## tetragonal Ca₂SbH (P4/nmm, #129)
r2SCAN results
average volume per atom: 22.8 A^3/atom

## monoclinic Tl₄GeS₄ (Cc, #9)
r2SCAN results
average volume per atom: 28.7 A^3/atom
observed: volume = 27.51 Å³/atom (diffraction)

## B2 LuZn (Pm-3m)
r2SCAN results
average volume per atom: 20.9 A^3/atom
observed: volume = 21.27 Å³/atom (diffraction)

## Ti2B3 (Cmcm)
r2SCAN results
average volume per atom: 9.3 A^3/atom

## monoclinic Sc₃SiTe₂ (C2/m, #12)
r²SCAN+rVV10 results
average volume per atom: 23.6 A^3/atom

## In2TeS2 (R3m)
r²SCAN+rVV10 results
average volume per atom: 27.2 A^3/atom

## rhombohedral barium tetrahydroaluminate (R3̄m, #166)
r2SCAN results
average volume per atom: 13.2 A^3/atom

## triclinic Sc₅O₇ (P1̄, #2)
r2SCAN results
average volume per atom: 12.3 A^3/atom